Calculated properties

formula & symmetry & case & functional & result & experimental value \\
\hline
KTaF6 & R-3m & on the lattice of TlTaF6 & LDA & theoretical E$_{g}$^dir 6.314 eV & - \\
rhombohedral BN & R3m & - & LDA & theoretical E$_{g}$^dir 7.338 eV & BN (hexagonal (h-BN), P63/mmc): smallest direct gap 6.45 eV (film, doped, 300 K, photocurrent excitation spectroscopy) \\
orthorhombic BaMgTe$_{2}$ & Cmcm & - & HSE03 & theoretical E$_{g}$^dir 2.260 eV & - \\
orthorhombic AgTlTe & Pnma & - & PBEsol & theoretical E$_{g}$^dir 0.634 eV & - \\
Sc4S3O3 & C2 & - & r²SCAN & theoretical E$_{g}$^dir 2.890 eV & - \\
rock salt AlN & - & -2% biaxial strain in the (110) plane & GW (G₀W₀@LDA) & theoretical E$_{g}$^dir 7.745 eV & AlN (F-43m): smallest direct gap 5.93 eV (film, spectroscopic ellipsometry) \\
tetragonal ordered Sc$_{0.75}$Al$_{0.25}$N & I4/mmm & -1% biaxial strain in the (001) plane & mBEEF & theoretical E$_{g}$^dir 0.922 eV & - \\
tetragonal Li$_{2}$HgPbO$_{4}$ & I-42m & - & GW (G₀W₀@HSE06) & theoretical E$_{g}$^dir 2.118 eV & - \\
Cd3Nb2O8 & C2/m & - & HSE06 & theoretical E$_{g}$^dir 4.845 eV & - \\
tetragonal Sc$_{2}$AlN$_{3}$ & I4/mmm & - & PBE0-1/3 & theoretical E$_{g}$^dir 2.836 eV & - \\
trigonal Cd$_{3}$BeS$_{3}$Te & P3m1 & - & HSE06 & theoretical E$_{g}$^dir 0.676 eV & - \\
monoclinic Li$_{3}$TaO$_{4}$ & C2/m & +1% biaxial strain in the (001) plane & HSE06 & theoretical E$_{g}$^dir 3.981 eV & unstrained Li3TaO4 (alloy, Fm-3m): smallest direct gap 4.95 eV (diffuse reflectance) \\
CaLu2SnO6 & R3 & - & PBEsol & theoretical E$_{g}$^dir 3.269 eV & - \\
Sr2PbO4-type Cd$_{2}$SnO$_{4}$ & - & +1.2% biaxial strain in the (100) plane & AK13 & theoretical E$_{g}$^dir 1.693 eV & - \\
trigonal Be$_{2}$HgZnTe$_{4}$ & P3m1 & - & HISS+SOC & theoretical E$_{g}$^dir 1.614 eV; directionally averaged hole effective mass (harmonic mean) 0.254 m0; Voigt–Reuss–Hill shear modulus 28.42 GPa; Young's modulus (Voigt–Reuss–Hill average) 72.42 GPa; elastic stiffness constant C$_{11}$ 87.53 GPa; elastic stiffness constant C$_{12}$ 33.35 GPa & - \\
monoclinic Te$_{4}$Sb$_{3}$AsCl$_{4}$ & Cm & - & HLE17 & theoretical E$_{g}$^dir 1.078 eV & - \\